When cotunnite-type zirconia (space group Pnma, #62) is calculated with MS2, the calculated band gap is 3.23 eV. Measurements on ZrO2 (phase not stated) find a band gap of 5.8 eV (gate oxide).
When Hf1 Nb2 O8 Ti1 (space group Cmm2, #35) (under uniaxial strain of -3% in the [001] direction) is calculated with DFT (PBEsol) (remark: doubtful), the density of states within about 0.4 eV of the Fermi level is 0.490 states/eV per atom.
We ran RPBE on Nb1 O5 Ta1 (space group Pmc2$_{1}$, #26) ((010)-plane biaxial strain: +3%, cell clamped out of plane) (remark: doubtful) and found that its mean electron mass is 1.04 m_e.
We ran r2SCAN meta-GGA on 4H-germanium carbide (space group P6$_{3}$mc, #186) (-1% isotropic strain within the (0001) plane) and found that its calculated band gap is 2.38 eV.
We ran LAK on Ni3In2Sb2 (space group C2/m) (+4.5% shear strain between [100] and [010]) and found that its density of states within about 0.2 eV of the Fermi level is 0.437 states/eV per atom.
When Li$_{2}$SiO$_{3}$ (lithium metasilicate) (space group Cmc2$_{1}$, #36) is calculated with r²SCAN+rVV10, the volume is 9.6 Å³/atom. When it is measured, the volume is 9.83 Å³/atom (298 K, diffraction).
When beta-lithium aluminide (space group Fd-3m, #227) is calculated with DFT (PBE), the density of states within about 0.2 eV of the Fermi level is 0.177 states/eV per atom and the mean Fermi velocity is 5.507 10⁵ m/s.
We ran r2SCAN meta-GGA on Br1 Cl3 Li4 (space group Cmmm, #65) and found that its calculated band gap is 6.33 eV.
When YInO$_{3}$ (yttrium indium oxide) (space group R3c, #161) is calculated with MACE-MPA-0 (machine-learned potential), the elastic constant C44 is 59.18 GPa, the Poisson's ratio (Hill average) is 0.325, the longitudinal speed of sound in a polycrystal is 6.120 km/s, the transverse speed of sound in a polycrystal is 3.114 km/s and the elastic Debye temperature is 429.9 K.
When Al3 N1 P1 Sb1 (space group P3m1, #156) (under uniaxial strain of -1.5% in the [11-20] direction) is calculated with DFT (PBEsol), the mean transverse strain is 0.414 %.
We ran DFT (PBE) on S1 Sb2 Zn4 (space group P4/mmm, #123) and found that its density of states within about 0.2 eV of the Fermi level is 0.356 states/eV per atom.
When Ga1 S2 Se2 V1 (space group P-6m2, #187) is calculated with r²SCAN+rVV10, the density of states within about 0.2 eV of the Fermi level is 0.484 states/eV per atom, the spin polarisation near the Fermi level is -46.71 % and the largest spin moment on one atom is 1.123 μB.
When AgScTa2O7 (space group P4/mmm) is calculated with MACE-MPA-0+D3(BJ) (machine-learned potential), the lowest optical phonon at the zone centre (negative if imaginary) is -277.3 cm⁻¹.
When B2 C1 Mo3 (space group Amm2, #38) is calculated with PET-OMAD-S (machine-learned potential) (remark: without LO-TO splitting), the top optical phonon is 1172 cm-1.
We ran SevenNet-l3i5 (machine-learned potential) on Ga1 H2 Sc1 Te2 (space group Pmm2, #25) (remark: doubtful: it relaxed to a cell whose proportions differ from the given one's by over 8%) and found that its volume is 19.1 Å³/atom.
When Pd$_{2}$Si (palladium silicide) (space group Fm-3m, #225) (+0.5% isotropic strain within the (001) plane) is calculated with BLYP, the lowest optical phonon at the zone centre (negative if imaginary) is 153.5 cm⁻¹.
We ran DFT (PBEsol) on Fe2AsBr (space group P-6m2) (no spin) and found that its volume is 14.8 Å³/atom.
We ran Stillinger-Weber (force field) on Cd4 S2 Se1 Te1 (space group P3m1, #156) (P3m1 chemical order, 40% hetero-pairs) and found that its volume is 27.6 Å³/atom.
We ran GFN1-xTB (tight binding) on As2 Ga5 P2 Sb1 (space group I-4m2, #119) and found that its shear modulus (Hill average) is 29.72 GPa, its Young's modulus (Hill average) is 76.78 GPa, its elastic constant C11 is 107.9 GPa, its elastic constant C12 is 29.71 GPa, its elastic constant C13 is 46.84 GPa and its elastic constant C33 is 90.22 GPa.
We ran MACE-MPA-0 (machine-learned potential) on O6 Ru1 Sr2 Zr1 (space group I4/m, #87) (+1.2% isotropic strain within the (001) plane) and found that its volume is 13.7 Å³/atom.
When LaYO$_{3}$ (lanthanum yttrium oxide) (space group Cm, #8) ((001)-plane biaxial strain: +2%, cell clamped out of plane) is calculated with DFT (PBE), the calculated band gap is 3.41 eV.
When β-silicon nitride (space group P6$_{3}$/m, #176) (+1% isotropic strain within the (11-20) plane) is calculated with DFT (PBEsol), the hole mass (harmonic mean over directions) is 0.987 m_e, the energy relative to the unstrained cell is 2.946 meV/atom and the mean in-plane stress, positive in tension is 4.596 GPa.
When Ca2 Hf1 O6 Pb1 (space group P4/mmm, #123) is calculated with TPSS, the energy of formation is -2.41 eV/atom.
We ran DFT (PBEsol) on Al6 Co7 Ti4 (space group Im-3m, #229) and found that its density is 5.778 g/cm³, its mean distance to the nearest neighbour is 2.440 Å, its lattice constant a is 7.607 Å and its mean distance from the Al site to its 5 nearest neighbours is 2.392 Å.
We ran GFN1-xTB (tight binding) on Ge1 N4 Si2 (space group Pm, #6) (under uniaxial strain of -1.5% in the [010] direction) and found that its volume is 11.7 Å³/atom.
We ran DFT (PBEsol) on SrTiN2 (space group P4/nmm) (at 15 GPa) and found that its volume is 13.0 Å³/atom.
When CsTlF3 (space group Fm-3m) (-1% biaxial strain in the (001) plane) is calculated with DFT (PBE), the calculated smallest direct gap is 2.168 eV.
When Cd6 S3 Se2 Te1 (space group P3m1, #156) (+1.5% isotropic strain within the (0001) plane) is calculated with DFT (PBE), the energy relative to the unstrained cell is 2.806 meV/atom and the mean in-plane stress, positive in tension is 1.121 GPa.
We ran DFT (PBE) on Au4In7Bi (space group Amm2) (+2.4% biaxial strain in the (100) plane) and found that its volume is 26.0 Å³/atom.
We ran PW91 on Co9 Nb1 Ta1 Ti1 (space group P4mm, #99) (+1% isotropic strain within the (001) plane) and found that its volume is 11.9 Å³/atom.
We ran rev-vdW-DF2 on Ga6Se5S (space group Cm) and found that its hole mass (harmonic mean over directions) is 0.220 m_e.
When HfAl (space group P4/mmm) is calculated with r2SCAN meta-GGA, the density of states within about 0.4 eV of the Fermi level is 0.640 states/eV per atom.